According to HSE06 hybrid DFT, Ge6SSe4Te (Cm) (P = 4.5 GPa) has a distance from S to its farthest first-shell neighbor of 3.000 angstrom and a relative volume variation of -9.470 %.
At the HSE06+D3 level, C4H5NO3 (P2_12_12_1) (P = 3 GPa) shows a V/N of 8 Å3/atom. Measurements on C4H5NO3 (P212121) at ambient pressure find a volume of 9.60 Å³/atom (295 K, diffraction).
According to DFT (PBEsol), V3NiS6 (R-3) has a theoretical VBM–CBM gap of 0.0 eV.
At the DFT-LDA level, Au4CuIn (F-43m) shows a V/N of 18 Å3/atom.
At the r2SCAN meta-GGA level, Li2CuAsS4 (Pc) shows a crystallographic density Dx of 2.969 g/cm³, a mean distance to the closest neighbouring atom of 2.256 angstrom, a lattice parameter a of 6.219 angstrom, a unit cell dimension b of 6.498 angstrom, a lattice constant c of 9.941 angstrom and an interaxial angle β in the conventional cell of 128.6 °.
At the r2SCAN meta-GGA level, Mn3Pt5 (P4/mmm) (remark: not the ground state) shows a crystallographic density Dx of 15.75 g/cm³, a mean distance to the closest neighbouring atom of 2.691 angstrom, a lattice parameter a of 2.841 angstrom, a lattice constant c of 14.90 angstrom and an average Mn-site bond length (12 nearest neighbors) of 2.746 angstrom.
According to HSE06 hybrid DFT, TiMoSe4 (P2/m) has a theoretical VBM–CBM gap of 0.0 eV.
According to optPBE-vdW, Sr2TiNbO6 (I4/m) has a V/N of 13 Å3/atom.
At the DD-r²SCANH level, YGaI2Cl2 (P-1) (+2% equibiaxial strain in (001), other strain components zero) shows a theoretical VBM–CBM gap of 3.6 eV.
According to rev-vdW-DF2, C2H3AgClN (P21/m) has a V/N of 13 Å3/atom.
At the DFT (PBEsol) level, Fe5Ga7 (I4mm) shows a density of states within about 0.4 eV of the Fermi energy of 0.753 states/eV per atom, a spin polarisation of the electronic states near the Fermi level of -41.74 % and a maximum local spin moment of 1.790 μB.
According to DFT (PBEsol), Au3Mg (I4/mmm) ([001] axis strained by +2%, remaining dimensions unchanged) has a density of states within about 0.2 eV of the Fermi energy of 0.304 states/eV per atom, an average Fermi velocity of 11.17 10⁵ m/s, an energy relative to the unstrained structure of 3.265 meV atom⁻¹ and a uniaxial tensile stress (negative in compression) of 3.187 GPa.
At the DFT (PBEsol) level, CsRbWO4 (I-4) (remark: doubtful) shows a mh* (harmonic average over directions) of 7.187 m_e.
At the HSE06 hybrid DFT level, ZnS (zinc sulfide) (P6_3mc) (uniaxial strain ε = +1.2% along [11-20]) shows a theoretical VBM–CBM gap of 3.4 eV. Experimentally, unstrained ZnS (phase not stated) has a band gap of 3.66 eV (300 K).
According to SCAN, B13P2 (R-3m) has a density of states within about 0.4 eV of the Fermi energy of 0.194 states/eV per atom.
At the DFT (PBEsol) level, CrCu3 (I4/mmm) shows a bulk elastic modulus of 151 GPa.